wurtzite CdSe (P63mc) (-0.75% biaxial strain in the (0001) plane) was studied in PBEsol (remark: without LO-TO splitting), where its top zone-centre optical mode equals 187 cm⁻¹.
Within PET-MAD-S 1.6 (machine-learned potential), anatase TiO2 (remark: without LO-TO splitting) is found to have a top zone-centre optical mode of 603 cm⁻¹. In experiments on it, the highest zone-centre phonon is 639 cm⁻¹ (anatase, powder, Raman).
Within LDA, ordered InSe0.5S0.5 (P-6m2) (remark: without LO-TO splitting) is found to have a top zone-centre optical mode of 282 cm⁻¹.
Within PBEsol, O2 Si1 (P6_522) (ε_[0001] = +0.75%, uniaxial) (remark: without LO-TO splitting) is found to have a top zone-centre optical mode of 1237 cm⁻¹. As measured, unstrained O2 Si1 (rutile (stishovite), P42/mnm) has a highest zone-centre phonon of 967 cm⁻¹ (Raman scattering).
ordered In0.5Ga0.5Se (R3m) (ε_[1-100] = +3%, uniaxial) was studied in r2SCAN+D3(BJ) (remark: without LO-TO splitting), where its top zone-centre optical mode equals 266 cm⁻¹.
Within PBE, zinc blende CdTe (uniaxial strain ∥ [111]: -4.5%, transverse dimensions constant) (remark: without LO-TO splitting) is found to have a top zone-centre optical mode of 142 cm⁻¹. Experiment gives unstrained CdTe (F-43m) a highest zone-centre phonon of 141 cm⁻¹ (Raman scattering).
LaPd3Se4 (Pm-3n) was studied in PET-MAD-S 1.6 (machine-learned potential) (remark: without LO-TO splitting), where its top zone-centre optical mode equals 242 cm⁻¹.
wurtzite BN (ε_[0001] = +1%, uniaxial) was studied in r²SCAN (remark: without LO-TO splitting), where its top zone-centre optical mode equals 1138 cm⁻¹. Measurements on unstrained BN (hexagonal, AA' stacking, P63/mmc) find a highest zone-centre phonon of 1366 cm⁻¹ (Raman spectroscopy).